rhombohedral aluminum lanthanum iron oxide AlLaFe2O6 [R3] by PBEsol => mean atomic volume 10.8 Å^3/atom
SnGe3S4 [C2/m] by PBEsol => mean atomic volume 20.1 Å^3/atom
FeCoCuPb [F-43m] by PET-OMat-S (machine-learned potential) => mean atomic volume 14.8 Å^3/atom
Zr2SeTe3 [P3m1] by optB88-vdW => mean atomic volume 30.6 Å^3/atom
Bi2Mn2Fe2O9 [P21/c] by PBE+U => mean atomic volume 14.5 Å^3/atom
monoclinic ordered Ta0.75Nb0.25C [C2/m], +3% (001) biaxial strain by PET-OMAD-S (machine-learned potential) => mean atomic volume 11.4 Å^3/atom
AuCuSn2 [Pmma], -1.5% uniaxial strain along [010] by SevenNet-0 (machine-learned potential) => mean atomic volume 21.5 Å^3/atom
ZnSnO2 [P4/nmm] by PBE => mean atomic volume 17.8 Å^3/atom
KFeTe2 [C2/c], +1.5% biaxial strain in the (010) plane by PBE => mean atomic volume 34.5 Å^3/atom
corundum-type vanadium sesquioxide [R-3c], [1-100] axis strained uniaxially by -1% by PET-OMat-S (machine-learned potential) => mean atomic volume 10.7 Å^3/atom; vs measured: unstrained V2O3 (R-3c): volume = 9.86 Å³/atom (diffraction)
MgNbO3 [Pm-3m] by PBEsol => mean atomic volume 12.4 Å^3/atom
monoclinic indium gallium aluminum antimonide InGa2AlSb4 [Cm] by PBE => mean atomic volume 31.6 Å^3/atom
spinel magnesium gallate by CHGNet 0.3.0 (machine-learned potential) => mean atomic volume 10.8 Å^3/atom
Rb2InCuCl6 [Fm-3m], -2.4% biaxial strain in the (001) plane by PBEsol => mean atomic volume 24.6 Å^3/atom
trigonal lead zinc selenide PbZnSe2 [P3m1], P = 2 GPa by PBE => mean atomic volume 29.2 Å^3/atom
monoclinic InGa3PAs3 [Pm], [010] axis strained uniaxially by -1.5% by AM05 => mean atomic volume 23.8 Å^3/atom
HgZnBiBr [P3m1] by PET-OMat-S (machine-learned potential) => mean atomic volume 35.5 Å^3/atom
tetragonal Cd3SeTe2 [I-4m2] by Stillinger-Weber (force field) => mean atomic volume 31.8 Å^3/atom
InN (indium nitride) by PBE => mean atomic volume 16.1 Å^3/atom; vs measured: volume = 15.39 Å³/atom (diffraction)
tetragonal barium strontium titanium oxide Ba2SrTi3O9 [P4mm], -1.5% (100) biaxial strain by MACE-MPA-0 (machine-learned potential) => mean atomic volume 12.8 Å^3/atom
B3 beryllium sulfide, [001] axis strained uniaxially by -1% by PET-OMAD-S (machine-learned potential) => mean atomic volume 14.1 Å^3/atom
trigonal ordered Sc0.5Al0.5N [P3m1] by MACE-MPA-0 (machine-learned potential) => mean atomic volume 12.4 Å^3/atom
rhombohedral ordered GaTe0.5Se0.5 [R3m], [1-100] axis strained uniaxially by +1.5% by PBE+D3(BJ) => mean atomic volume 27.4 Å^3/atom
trigonal ordered Cd0.5Hg0.5Te [P3m1] by PET-MAD-S 1.6+D3(BJ) (machine-learned potential) => mean atomic volume 34.7 Å^3/atom
CsAu3Se2 [P-3m1], -0.75% biaxial strain in the (10-10) plane by PBEsol => mean atomic volume 29.4 Å^3/atom; vs measured: unstrained CsAu3Se2 (P-3m1): volume = 29.64 Å³/atom (diffraction)
orthorhombic ordered Hf0.75Ti0.25B [Cmmm] by SevenNet-l3i5 (machine-learned potential) => mean atomic volume 13.5 Å^3/atom
tetragonal Ru2Ni intermetallic [P4/nmm], +1% (100) biaxial strain by r²SCAN => mean atomic volume 12.8 Å^3/atom
cubic lithium zinc fluoride LiZnF3 [Pm-3m] by r²SCAN => mean atomic volume 9.0 Å^3/atom
tetragonal strontium hafnium tin oxide Sr2HfSnO6 [P4/mmm], P = 16 GPa by PET-OMAD-S (machine-learned potential) => mean atomic volume 12.5 Å^3/atom
spinel Y2CdS4 [Fd-3m], -1.5% (001) biaxial strain by PBEsol => mean atomic volume 24.4 Å^3/atom
L11 CuPt [R-3m] by PET-MAD-S 1.6 (machine-learned potential) => mean atomic volume 13.6 Å^3/atom
rutile manganese(II) fluoride [P42/mnm] by PET-OMat-S (machine-learned potential) => mean atomic volume 13.8 Å^3/atom; vs measured: volume = 13.11 Å³/atom (diffraction)